Simulation summary

| formula | space group | case | theory | result | expt. |
|---|---|---|---|---|---|
| Fe3PtB4 | Pm | - | GGA-PBEsol | E_form -0.3 eV/atom | - |
| monoclinic MoWS2Se2 | Pm | - | r²SCAN | theoretical minimum vertical band gap 1.459 eV | MoWS2Se2 (alloy, P63/mmc): optical gap = 1.74 eV (nanostructure, UV-Vis absorbance) |
| cubic Mn3Ge | Pm-3m | on the lattice of Ni3Ge | GGA-PBE | magnetization M 1.3 μ_B/atom | unstrained Mn3Ge (D0_22, I4/mmm): saturation moment per atom = 0.23 μB (298 K, composition Mn3.4Ge) |
| SnIn | C2/m | - | revPBE | mean atomic volume 29 A^3/atom | - |